With HSE06, we obtain for Cl6PdTl2 in Fm-3m an average volume per atom of 27.7 A^3/atom. Calculations on BrCCa2IN2 in Cm with optB86b-vdW (remark: doubtful: it relaxed to a cell whose proportions differ from the given one's by over 8%) yield an average volume per atom of 22.5 A^3/atom. With PBEsol, we obtain for Ta2AlC MAX phase in P63/mmc (+1.2% biaxial strain in the (10-10) plane) an average volume per atom of 14.3 A^3/atom. Calculations on NiSi4Ta in R-3m with r2SCAN yield an average volume per atom of 14.7 A^3/atom. With HSE06, we obtain for Ba2PbSe3SrTe in Pm an average volume per atom of 34.9 A^3/atom. With TM, we obtain for Bi2Fe in I4/mcm an average volume per atom of 22.3 A^3/atom. With PET-OMat-S (machine-learned potential), we obtain for AlBGa2Sb4 in P-42m an average volume per atom of 26.9 A^3/atom. Calculations on MgSiO3 (magnesium metasilicate) in C2/m with r2SCAN yield an average volume per atom of 10.0 A^3/atom. When MgSiO3 (Pbca) is measured, the volume is 10.42 Å³/atom (diffraction). Calculations on Cs2AgBiBr6 (cesium silver bismuth bromide) in Fm-3m ((001)-plane biaxial strain: +0.5%) with r2SCAN yield an average volume per atom of 36.7 A^3/atom. With HSE06, we obtain for AgI5Na4 in Immm an average volume per atom of 33.0 A^3/atom. Calculations on In2PdPtTi2Zn2 in P-4m2 with HSE06 yield an average volume per atom of 16.5 A^3/atom. Calculations on BaO3PtSr in C2/m with r²SCAN+rVV10 yield an average volume per atom of 16.2 A^3/atom.